- Ga2AlN3 in P3m1, trigonal: PW91 volume 11.6 Å³/atom
- WIr3O8 in R-3, rhombohedral, biaxially strained by -1.2% in the (0001) plane: PET-OMAD-S (machine-learned potential) energy relative to the unstrained cell 3.437 meV/atom, mean in-plane stress, positive in tension -5.239 GPa
- NaLi2CuO2 in I4mm, tetragonal, biaxially strained by +1.5% in the (001) plane: DFT-PBEsol volume 11.8 Å³/atom
- wurtzite GaP in P63mc: WC volume 20.5 Å³/atom; vs observed: GaP (F-43m): volume 20.24 Å³/atom (diffraction)
- AlIn3O6 in R3, rhombohedral: DFT-PBE (remark: doubtful) hole mass (harmonic mean over directions) 2.631 m_e
- In5GaS6, sheet, using the In5GaSe6 cell parameters: DFT-PBE (remark: doubtful) electron affinity 4.88 eV
- In3GaN4 in Cm, +2.4% biaxial strain in the (001) plane, other dimensions held: CHGNet 0.3.0 (machine-learned potential) energy relative to the unstrained cell 11.92 meV/atom, mean in-plane stress, positive in tension 5.082 GPa
- TaNbO5 in C2/m, monoclinic, [010] axis strained uniaxially by +2%: PBE0@PBE theoretical smallest direct gap 4.418 eV
- GaIn3O6 in Cm: DFT-PBE shortest distance from In to its first shell of neighbours 2.040 Å, longest distance from In to its first shell of neighbours 2.451 Å
- Li7Mn4CoO12 in C2: MACE-MPA-0 (machine-learned potential) (remark: not the ground state) volume 9.0 Å³/atom
- BaCaRu2O6 in P4/mmm, tetragonal: MACE-MPA-0 (machine-learned potential) shear modulus (Hill average) 48.85 GPa, Young's modulus (Hill average) 133.6 GPa, elastic constant C11 213.6 GPa, elastic constant C12 150.5 GPa, elastic constant C13 132.7 GPa, elastic constant C33 251.5 GPa
- HfTiN2 in P4/mmm, tetragonal: DFT-PBEsol density of states at the Fermi level 0.394 states/eV per atom, mean Fermi velocity 7.684 10⁵ m/s, shear modulus (Hill average) 180.2 GPa, Young's modulus (Hill average) 446.5 GPa, elastic constant C11 517.0 GPa, elastic constant C12 211.5 GPa
- TaTiN2 in P-6m2: DFT-PBEsol density of states within about 0.2 eV of the Fermi level 0.635 states/eV per atom, mean Fermi velocity 2.588 10⁵ m/s
- HfZrO4 in Pc: PW91 theoretical band gap 4.08 eV
- zirconium nitride chloride (ZrNCl), sheet, ε_biax = -2.4% in plane: HSE06@PBE electron affinity 3.55 eV
- La2CoO4 in I4/mmm, tetragonal: PET-OMat-S (machine-learned potential) elastic constant C44 54.94 GPa, Poisson's ratio (Hill average) 0.262, longitudinal speed of sound in a polycrystal 5.073 km/s, transverse speed of sound in a polycrystal 2.882 km/s, elastic Debye temperature 398.9 K
- antimony (Sb) in Fm-3m, cubic: DFT-PBE density 7.391 g/cm³, mean distance to the nearest neighbour 3.382 Å, lattice constant a 4.783 Å, mean distance from the Sb site to its 12 nearest neighbours 3.382 Å; vs observed: a = 4.61 Å (diffraction); Sb (grey, R-3m): density 6.69 g/cm³
- PZT 50/50 (Pb2ZrTiO6) in Pmm2, orthorhombic: DFT-PBEsol theoretical band gap 2.29 eV
- PbSnS2, sheet, ε_biax = -0.75% in plane: DFT-PBE (remark: doubtful) ionization energy 4.68 eV
- L10 NiFe in P4/mmm, tetragonal, [100] axis strained uniaxially by +0.5%: optB88-vdW net moment 1.61 μB/atom; vs observed: unstrained Fe0.5Ni0.5 (alloy, Fm-3m): saturation moment per atom 1.69 μB (experimental value quoted from Swartzendruber et al.)
- In3GaAs4 in P-43m, cubic, [111] axis strained uniaxially by +1.6%: vdW-DF-cx theoretical band gap 0.00 eV; vs observed: unstrained In3GaAs4 (alloy, F-43m): band gap 0.57 eV (13 K, photoluminescence)
- Hg5Se2Te3 in R3m, +3% biaxial strain in the (001) plane: AM05 (remark: doubtful: the gap is so narrow that the bands may be crossed or inverted) theoretical band gap 0.03 eV
- InGa3Sb4 in Amm2, orthorhombic, under an applied pressure of 4 GPa: DFT-r2SCAN longest distance from In to its first shell of neighbours 2.731 Å, change in volume -6.648 %
- Cu2AuIn2 in P3m1, trigonal, biaxially strained by -1% in the (10-10) plane: DFT-r2SCAN density of states within about 0.2 eV of the Fermi level 0.245 states/eV per atom